Computed values

## orthorhombic BaCu4N2 (space group Cmmm, #65)
r²SCAN results
atomic volume: 16.3 Å^3/atom

## monoclinic CeVO4 (space group C2/m, #12)
HSE06 results
atomic volume: 15.3 Å^3/atom
experiment: CeVO4 (I41/amd): volume 14.73 Å³/atom (diffraction)

## hexagonal Pt3Ga5 (space group P63/mmc, #194)
r²SCAN results
atomic volume: 16.8 Å^3/atom

## monoclinic FeCoSi2 (space group P21, #4)
r²SCAN results
atomic volume: 10.7 Å^3/atom

## monoclinic Sn2O4Se (space group Cm, #8)
r2SCAN+rVV10 results
atomic volume: 14.6 Å^3/atom

## tetragonal Ag4RuO5 (space group I4/m, #87)
r²SCAN results
atomic volume: 13.4 Å^3/atom

## KCo2Te2 (space group Cmmm)
r²SCAN results
atomic volume: 25.3 Å^3/atom

## triclinic Cu2IrO4 (space group P-1, #2)
r²SCAN results
atomic volume: 10.3 Å^3/atom

## Sr2Ni2CoFeN4 (space group P-1)
r²SCAN results
atomic volume: 15.2 Å^3/atom

## trigonal Ti4Mn4Al (space group P3m1, #156)
r²SCAN results
atomic volume: 14.1 Å^3/atom

## monoclinic ZrMoO4 (space group P21/c, #14)
r²SCAN results
atomic volume: 11.4 Å^3/atom

## monoclinic NiTi2NbN5 (space group Cm, #8)
r²SCAN results
atomic volume: 10.6 Å^3/atom

## triclinic Al2Ge2O7 (space group P-1, #2)
r²SCAN results
atomic volume: 9.1 Å^3/atom
experiment: Al2Ge2O7 (C2/c): volume 11.39 Å³/atom (diffraction)

## monoclinic PtVSbS6 (space group P21/m, #11)
r2SCAN+rVV10 results
atomic volume: 20.3 Å^3/atom

## Mg4Si (space group P4/nmm)
r²SCAN results
atomic volume: 21.9 Å^3/atom

## MgCr3S4 (space group C2/c)
r²SCAN results
atomic volume: 16.9 Å^3/atom

## In12P10S3 (space group Cc)
r2SCAN+rVV10 results
atomic volume: 25.9 Å^3/atom

## trigonal LaZrO2 (space group P-3m1, #164)
r²SCAN results
atomic volume: 16.7 Å^3/atom

## monoclinic Cu2ZnRuO4 (space group C2/m, #12)
r²SCAN results
atomic volume: 11.7 Å^3/atom

## trigonal Al2Hf3N5 (space group P3m1, #156)
r²SCAN results
atomic volume: 11.2 Å^3/atom

## rhombohedral Mn4GaGe3 (space group R3, #146)
r²SCAN results
atomic volume: 14.5 Å^3/atom

## orthorhombic MoCoP4 (space group P21212, #18)
r2SCAN+rVV10 results
atomic volume: 14.2 Å^3/atom

## monoclinic ordered K0.5Li0.5O (space group C2/m, #12)
r²SCAN results
atomic volume: 12.8 Å^3/atom

## monoclinic Ca3TiO5 (space group C2/m, #12), treated as non-magnetic
r²SCAN results
atomic volume: 13.7 Å^3/atom

## triclinic AgHf2O3(BO3) (space group P-1, #2)
HSE06 results
atomic volume: 11.5 Å^3/atom

## hexagonal CaCdSe2 (space group P63/mmc, #194)
r²SCAN results
atomic volume: 24.9 Å^3/atom

## orthorhombic Ti2Mn3Al (space group Cmcm, #63)
r²SCAN results
atomic volume: 14.8 Å^3/atom

## monoclinic SrAs3 (space group C2/m, #12)
r²SCAN results
atomic volume: 25.5 Å^3/atom

## orthorhombic Sc2TiAl (space group Cmcm, #63)
r²SCAN results
atomic volume: 20.2 Å^3/atom

## rhombohedral LiZn2ScS4 (space group R3m, #160)
r²SCAN results
atomic volume: 19.8 Å^3/atom

## CsSrSb (space group P4/nmm)
r2SCAN+rVV10 results
atomic volume: 47.2 Å^3/atom

## monoclinic Ba3Sb2P4 (space group P21, #4)
r²SCAN results
atomic volume: 30.9 Å^3/atom